DFT results

With BEEF-vdW, we obtain for a N_{i} (q = 0) center in ZnCuTi6 [No. 123] (32-atom supercell, referenced to the pure elements) (remark: doubtful: it includes the strain energy of another functional's geometry) an E_form of -2.2 eV.
With HSE06+D3, we obtain for CuBiSeTe [R-3m] a calculated minimum vertical band gap of 0.965 eV.
Calculations on the (100) surface of WPtNi [I4mm] (4.1 Å film) with r²SCAN yield an average distance from each atom to its closest neighbor of 2.498 Å, a distance between the top and bottom atomic planes of the slab of 3.097 Å and a minimum atomic pair distance r_min of 2.287 Å.
With r²SCAN+SOC, we obtain for SnIn5Au3(010) [No. 44] (slab thickness = 13.9 Å) an E_vac − EF of 4.3 eV.
Calculations on a Li_{i} (q = 0) center in fluorite PuO2 (supercell size: 24 atoms) with v2-sregTM (remark: doubtful) yield a near-Fermi-level density of states (DOS, window half-width ≈ 0.4 eV) of 0.690 states/eV per atom and a spin polarisation near the Fermi level of 100 %.
Calculations on a Co_{In} center in damiaoite (In2Pt) (site fraction 1/16) with PBEsol yield an energy of substitution of 1.9 eV.
Calculations on NbTa2Ge2(100) [No. 127] (slab thickness = 10.2 Å) with PBEsol yield a near-Fermi-level density of states (DOS, window half-width ≈ 0.2 eV) of 0.598 states/eV per atom.
Calculations on In2Au3Pd [No. 12] with HSE06 yield a calculated band gap of 0.0 eV.
Calculations on Ga5AlN5P [No. 1] with HSE06 yield a volumetric mass density of 5.288 g/cc, an average distance from each atom to its closest neighbor of 1.965 Å, a lattice constant a of 5.677 Å, a b-axis lattice constant of 5.680 Å, a c of 6.260 Å and an average distance between Al and its 3 nearest neighbours of 1.890 Å.
Calculations on the (001) surface of GdVO3 [Pnma] (7.9 Å film) with HSE06 (remark: not the ground state) yield an E_vac − E_VBM of 4.2 eV.
Calculations on IrRu2Sc3 [No. 164] with HSE06 (remark: doubtful: it includes the strain energy of another functional's geometry) yield a formation energy from the elements of -0.9 eV per atom.
Calculations on BiAs3S6 [No. 11] with optB86b-vdW (remark: doubtful: it includes the strain energy of another functional's geometry) yield a formation energy from the elements of -0.3 eV per atom.
Calculations on an O_{Cl} center (next to 1 Mg and 2 Mn) in a sheet of MnMg2Cl6 (site fraction 1/18) with HISS (remark: doubtful) yield an electron affinity (EA) of 6.3 eV.
Calculations on Zr substituting for Ti in Ti2Pd5 [P-1] (1 in 8) with r²SCAN yield an energy of substitution of -0.3 eV.
With BEEF-vdW, we obtain for a neutral Al vacancy (next to 4 Cu and 4 Ni) in Ni3CuAl4 [Pmmm] (32-atom cell, from the pure elements) (remark: doubtful: it includes the strain energy of another functional's geometry) an E_form of 1.4 eV.
With r²SCAN+D3(BJ), we obtain for Mo2Ta3 [No. 123] a near-Fermi-level density of states (DOS, window half-width ≈ 0.4 eV) of 0.860 states/eV per atom.
Calculations on an isolated sheet of 3R-InSe (3 layers thick) with GW (G0W0 from r²SCAN) yield a calculated minimum vertical band gap of 1.931 eV. In experiments on bulk InSe (rhombohedral, R3m), the smallest direct gap is 1.35 eV.
With HISS, we obtain for the (100) surface of Li2CdSiS4 [I-4] (14.0 Å film) a calculated band gap of 4.3 eV. In experiments on bulk Li2CdSiS4 (Pmn21), the band gap is 3.76 eV.
With SevenNet-0 (machine-learned potential), we obtain for La2ZnGa2 [C2/m] a formation energy from the elements of -0.6 eV per atom.
Calculations on VTiZr2C4 [No. 160] with PET-MAD-S 1.6 (machine-learned potential) yield a V/N of 11 Å^3/atom.
With revTPSS, we obtain for VYSe4 [No. 88] a V/N of 25 Å^3/atom.
With HSE06, we obtain for AlGaHf(001) [No. 129] (slab thickness = 7.0 Å) (remark: doubtful: it includes the strain energy of another functional's geometry) an E_surf of 1.7 J/m².
With r²SCAN, we obtain for an As_{Mo} center in A15 AlMo3 (site fraction 1/24) an energy of substitution of 1.9 eV.
Calculations on rhenium on the tin site in Ruddlesden-Popper dibarium stannate (1 in every 5 substituted) with PBEsol (remark: doubtful: differences from other cells or methods may come from unequal k-meshes, smearings or other settings) yield a max. atomic spin moment ms of 1.539 Bohr magnetons.
Calculations on a slab model of the (110) surface of Hf4C3N (~11 Å thick ({100} of the parent cubic lattice), outermost C replaced by Si) with HSEsol yield a near-Fermi-level density of states (DOS, window half-width ≈ 0.2 eV) of 0.200 states/eV per atom.
With LDA, we obtain for the (010) surface of Pb5Se3Te2 [Immm] (12.5 Å film) (remark: doubtful: it includes the strain energy of another functional's geometry) an E_surf of 0.3 J/m².
Calculations on a V_{Te} (q = 0) center (site 1 of 4) in BiTe2 [No. 12] (36-atom supercell, Te-rich conditions) with HSE06+D3(BJ) (remark: doubtful: it includes the strain energy of another functional's geometry) yield an E_form of 1.7 eV.
With PBEsol, we obtain for La4PdPt3Si4 [C2] a near-Fermi-level density of states (DOS, window half-width ≈ 0.4 eV) of 0.675 states/eV per atom and an alloy formation enthalpy from the I41md parent compounds LaPdSi and LaPtSi of -1.520 meV/atom.
Calculations on a C_{i} (q = 0) center in SnInPt2Ba [No. 2] (supercell size: 30 atoms) with PBEsol yield a near-Fermi-level density of states (DOS, window half-width ≈ 0.4 eV) of 0.528 states/eV per atom.
With r²SCAN, we obtain for OsZr4 [No. 2] a lattice constant a of 3.310 Å, a b-axis lattice constant of 5.847 Å, a c of 5.848 Å, a volumetric mass density of 8.853 g/cc, an average distance from each atom to its closest neighbor of 2.827 Å and an average distance between Os and its 8 nearest neighbours of 2.827 Å.
Calculations on a neutral Ba vacancy (next to 5 Br and 1 Ge) in Ba4GeBr4 [C2/m] (27-atom cell, from the pure elements) with r²SCAN+rVV10 (remark: doubtful: it includes the strain energy of another functional's geometry) yield an E_form of 2.6 eV.
With CHGNet 0.3.0 (machine-learned potential), we obtain for Mg2CaAsSb(11-20) [No. 156] (slab thickness = 9.0 Å) an E_surf of 0.4 J/m².